First-principles data

Calculations on CrFeHgZn (space group P4mm, tetragonal) (2 GPa) with DFT (PBEsol) (remark: not the ground state) yield a V/N of 14.4 Å³/atom.
Calculations on Ba₃FeN₃ (space group P6₃/m, hexagonal) (-4.5% isotropic strain within the (0001) plane) with MACE-MPA-0 (machine-learned potential) yield a V/N of 21.8 Å³/atom.
With PET-OMat-S (machine-learned potential), we obtain for 2H-copper scandium oxide (-3% isotropic strain within the (0001) plane) a V/N of 12.5 Å³/atom. When unstrained CuScO2 (P63/mmc) is measured, the volume is 12.74 Å³/atom (290 K, diffraction).
With PET-MAD-S 1.6 (machine-learned potential), we obtain for Hf2S (space group P63/mmc) (at 12 GPa) a V/N of 17.6 Å³/atom.
With DFT (PBEsol), we obtain for YScInN₃ (space group P3m1, trigonal) a V/N of 12.6 Å³/atom.
With BLYP, we obtain for ordered Cd₀.₂Zn₀.₈S (space group R3m, rhombohedral) a V/N of 22.5 Å³/atom.
With DFT (PBEsol), we obtain for Ni₂Cu₃ (space group R3̄m, rhombohedral) (under uniaxial strain of +3% in the [0001] direction) a V/N of 11.0 Å³/atom.
Calculations on orthorhombic platinum silicide (12 GPa) with PET-MAD-S 1.6 (machine-learned potential) yield a V/N of 14.2 Å³/atom. In experiments on PtSi (Pnma) at ambient pressure, the volume is 14.79 Å³/atom (diffraction).
Calculations on Ti₂Nb₃CrN₆ (space group P3m1, trigonal) (under uniaxial strain of +1% in the [112̄0] direction) with DFT (PBEsol) yield a V/N of 9.8 Å³/atom.
With rVV10, we obtain for ordered W₀.₅Mo₀.₅S₂ (space group P6̄m2, hexagonal) a V/N of 18.6 Å³/atom.
With MACE-MPA-0 (machine-learned potential), we obtain for marcasite-type FeSe2 (space group Pnnm) a V/N of 16.3 Å³/atom. In experiments on FeSe2 (Pnnm), the volume is 16.51 Å³/atom (148 K, diffraction).
With PBE+D3(BJ), we obtain for ordered MoSe₁.₅Te₀.₅ (space group Imm2, orthorhombic) (+0.75% isotropic strain within the (010) plane) a V/N of 21.1 Å³/atom.
Calculations on LaPtSi (space group I4₁md, tetragonal) with DFT (PBE) yield a V/N of 22.3 Å³/atom.
Calculations on ordered In₀.₅Ga₀.₅N (space group Cm, monoclinic) (under uniaxial strain of -1% in the [001] direction) with SevenNet-l3i5 (machine-learned potential) yield a V/N of 13.8 Å³/atom.
With DFT (PBEsol), we obtain for skutterudite NiSb₃ a V/N of 23.6 Å³/atom.
Calculations on Li₂ZnSnS₄ (space group I4̄2m, tetragonal) (under uniaxial strain of -1.5% in the [100] direction) with DFT (r2SCAN) yield a V/N of 21.1 Å³/atom.
With DFT (LDA), we obtain for B2NAs (space group P3m1) a V/N of 9.4 Å³/atom.
With DFT (PBEsol), we obtain for BaLiAgGeSe4 (space group I-4) (+2% uniaxial strain along [001]) a V/N of 25.6 Å³/atom.
Calculations on ordered WS₁.₇₅Se₀.₂₅ (space group P3m1, trigonal) with GFN1-xTB (tight binding) yield a V/N of 17.3 Å³/atom.
With DFT (PBE), we obtain for HfZrN2 (space group P-6m2) (-3% biaxial strain in the (11-20) plane) a V/N of 11.4 Å³/atom.
Calculations on Sr₂HfPbO₆ (space group Fm3̄m, cubic) with SevenNet-0 (machine-learned potential) yield a V/N of 14.9 Å³/atom.
Calculations on RuCoNiSi6 (space group Imm2) with DFT (PBE) yield a V/N of 13.7 Å³/atom.
With DFT (PBE), we obtain for Nd₂CdCo₄Ge₄ (space group Cmcm, orthorhombic) a V/N of 17.6 Å³/atom.
With DFT (PBE), we obtain for ordered Sr₀.₅Ca₀.₅CuO₂ (space group P4/mmm, tetragonal) a V/N of 13.0 Å³/atom.